Simulation summary

Within r2SCAN, KAuBa₂Sb₂ (space group P6̄m2) is found to have a volume of 36.0 Å³/atom.

Within PBEsol, CrFe3 (space group P63/mmc) is found to have a volume of 10.2 Å³/atom.

Within r2SCAN, anatase TiO₂ is found to have a volume of 11.5 Å³/atom. In the lab, it shows a volume of 12.01 Å³/atom (diffraction).

Within PBEsol, PdSnS (space group Pca21) is found to have a volume of 19.0 Å³/atom.